Calculated properties

Formula	Symmetry	Case	observed	Theory	Remark	Result
IrAl3	No. 166	-2.4% [1-100] uniaxial strain, lateral dimensions fixed	-	r2SCAN	doubtful	average electron speed at the Fermi level 6.877 10⁵ m/s
Ag	Fm-3m	-	shear modulus 27 GPa, Young's modulus 82.7 GPa (fcc), C11 124 GPa (single crystal, 300 K), C12 93.7 GPa (single crystal, 298 K), C44 46.1 GPa (single crystal)	RPBE	-	average electron speed at the Fermi level 14.07 10⁵ m/s; isotropic shear modulus μ (Hill approximation) 26.63 GPa; VRH-averaged elastic modulus E 72.39 GPa; c11 103.9 GPa; c12 76.61 GPa; c44 41.60 GPa
ZrBr	R-3m	+2.4% biaxial strain in the (0001) plane	-	vdW-DF-cx	-	average electron speed at the Fermi level 1.599 10⁵ m/s; strain energy E_s 12.57 meV per atom; average in-plane stress (tensile positive) 3.347 GPa
ZrN	No. 194	P63/mmc before relaxation	-	LAK	doubtful	average electron speed at the Fermi level 4.506 10⁵ m/s